Computed values

rhombohedral Sc$_6$GaN$_7$ in R$\bar{3}$m by GGA-PBE -> D$_{calc}$ 4.622 g/cm3, mean nearest-neighbour (NN) spacing 2.235 Å, unit cell dimension a 3.176 Å, unit cell dimension c 53.98 Å, ⟨d$_{NN}$⟩ (Ga site, 6-fold coordination) 2.190 Å
rhombohedral ScInGa$_2$O$_6$ in R3 by WC -> mean atomic volume 11.0 Å³/atom
orthorhombic NaSrTa$_2$O$_6$ in Cmmm, (001)-plane biaxial strain: +2% by DFT-LDA -> unit cell dimension a 7.992 Å, unit-cell parameter b 8.016 Å, unit cell dimension c 3.950 Å, D$_{calc}$ 7.460 g/cm3, mean nearest-neighbour (NN) spacing 2.138 Å, shortest center-to-vertex distance in the O coordination polyhedron 1.975 Å
monoclinic Hf$_3$Zr$_3$SiC$_2$N$_3$ in Cm, (001)-plane biaxial strain: -0.8% by GGA-PBEsol -> mean atomic volume 12.9 Å³/atom
orthorhombic Hf$_2$Ti$_5$N$_7$ in Immm by GGA-PBEsol -> maximum first-shell Hf–neighbour separation r$_{max}$ 2.239 Å
B20 OsSi by r2SCAN meta-GGA -> mean atomic volume 13.5 Å³/atom [experiment: volume 13.22 Å³/atom (diffraction)]
2H-WSe2 in P63/mmc by GGA-PBEsol -> electron effective mass m* 0.44 m0
Ba3Ti2SnO9 in Cmm2 by r2SCAN meta-GGA (remark: doubtful) -> directionally averaged hole effective mass (harmonic mean) 1.183 m0
orthorhombic Nb$_2$O$_5$ in Pbam, under uniaxial strain of +0.5% in the [010] direction by GGA-PBEsol -> ε(0) 19.2 [experiment: unstrained Nb2O5 (amorphous): static permittivity 40]
tetragonal Ag$_6$O$_2$ClI in P4/mmm by GGA-PBE (remark: doubtful) -> near-Fermi-level density of states (DOS, window half-width ≈ 0.2 eV) 0.098 states/eV per atom
tetragonal MnCo$_3$ in P4/mmm, +2% biaxial strain parallel to (001), zero out-of-plane strain by revPBE -> magnetic moment 2.20 Bohr magnetons per atom [experiment: unstrained Co0.75Mn0.25 (alloy, Fm-3m): saturation moment per atom 0.5 μB (magnetisation)]
cubic NiIrZnSi in F$\bar{4}$3m, at a pressure of 6 GPa by GGA-PBE -> mean atomic volume 12.6 Å³/atom